1. Ba2ZrTaO6 (P4/mmm): DFT-PBE ΔH$_f$ -3.07 eV/atom
2. trigonal ScGaNAs (P3m1, #156): PET-MAD-S 1.6 (machine-learned potential) V/N 18.2 A^3/atom
3. orthorhombic Hg$_4$PbS$_5$ (Imm2, #44), -1% biaxial strain parallel to (100): DFT (LDA) electron band mass 0.35 mₑ
4. Bi6TeSe5 (P3m1), -1.5% biaxial strain in the (0001) plane: PET-OMAD-S+D3(BJ) (machine-learned potential) V/N 27.8 A^3/atom
5. SnBaO$_2$, 2D sheet, constrained to the PbSnO$_2$ lattice: DFT-PBEsol (remark: doubtful) electron affinity χ 3.41 eV
6. cubic Fe$_3$N$_4$ (Fd-3m, #227): RPBE magnetic moment per atom 0.44 μ_B/atom
7. rhombohedral Sr$_3$Ba$_3$Cs$_2$ (R3m, #160), ε_[0001] = -1%, uniaxial: PET-OMat-S (machine-learned potential) V/N 66.7 A^3/atom
8. trigonal Cd$_6$SSe$_5$ (P3m1, #156), [0001]–[11-20] shear strain: +1.12%: DFT-PBE nearest-neighbor distance averaged over all atoms 2.653 angstrom, shortest center-to-vertex distance in the Se coordination polyhedron 2.673 angstrom, distance from selenium to the furthest atom in its first coordination sphere 2.692 angstrom
9. cubic GaIn$_3$N$_4$ (P-43m, #215), +0.75% biaxial strain parallel to (001): PET-OMat-S+D3(BJ) (machine-learned potential) V/N 14.7 A^3/atom
10. ZnGeN2 (P-6m2): vdW-DF-cx V/N 12.8 A^3/atom; vs lab value: ZnGeN2 (Pna21): volume = 11.40 Å³/atom (diffraction)
11. orthorhombic Ag₂PbPBr (No. 65), constrained to the K₂PbPBr lattice: PW91 (remark: doubtful) near-Fermi-level density of states (DOS, window half-width ≈ 0.2 eV) 0.497 states/eV per atom
12. trigonal Ga$_6$AsN$_5$ (P31m, #157), +2.4% biaxial (0001) strain at constant perpendicular cell length: HSE06@PBE theoretical minimum direct band gap 1.764 eV
13. rhombohedral BiScSe$_2$Te (R3m, #160): PET-OMat-S+D3(BJ) (machine-learned potential) c$_{44}$ 31.00 GPa, Hill-averaged Poisson ratio 0.256
14. tetragonal Zr$_2$PbCGe$_2$ (I-4m2, #119): DFT-PBEsol (remark: doubtful) near-Fermi-level density of states (DOS, window half-width ≈ 0.2 eV) 0.474 states/eV per atom
15. ZnHgBr4, sheet, +2.4% biaxial strain in its plane: PET-MAD-S 1.6 (machine-learned potential) total energy per atom referenced to zero strain 7.021 meV/atom, mean normal membrane stress (tension positive) 1.007 N/m
16. rhombohedral ZnMgS$_2$ (R-3m, #166): DFT-PBE V/N 17.2 A^3/atom
17. rhombohedral Ni$_2$CoFe (R3m, #160): DFT-PBEsol a 3.938 angstrom, unit-cell edge length c 19.25 angstrom, theoretical density 8.947 g/cm3, nearest-neighbor distance averaged over all atoms 2.362 angstrom
18. BaSrNb2O6 (P4/mmm), -2.25% biaxial strain in the (001) plane, other dimensions held: MACE-MPA-0 (machine-learned potential) total energy per atom referenced to zero strain 19.25 meV/atom, ⟨σ$_∥$⟩ (tension positive) -10.64 GPa
19. MnPS$_3$, 2D sheet: DFT-PBEsol (remark: not the ground state) magnetic moment per atom 1.00 μ_B/atom
20. In2Ga2SeTe3 (Fmm2), at 1.5 GPa: DFT-PBE V/N 28.5 A^3/atom
21. cubic TiSrO$_3$, +2.4% biaxial (110) strain at constant perpendicular cell length: GW (G₀W₀@PBE) theoretical bandgap 3.07 eV; vs lab value: unstrained TiSrO3 (cubic perovskite, Pm-3m): band gap = 3.2 eV
22. tetragonal In$_2$PSb (P-4m2, #115): DFT (LDA) (remark: doubtful) isotropic shear modulus μ (Hill approximation) 25.35 GPa, VRH Young's modulus 66.15 GPa, c$_{11}$ 93.86 GPa, c$_{12}$ 31.29 GPa, c$_{13}$ 44.05 GPa, c$_{33}$ 81.21 GPa
23. trigonal SnInAg (P3m1, #156): PET-OMat-S (machine-learned potential) lowest optical-branch frequency at the BZ center (negative for an imaginary mode) 37.60 cm-1
24. monoclinic Y$_2$LuLaO$_6$ (Pm, #6): DFT-PBEsol V/N 13.8 A^3/atom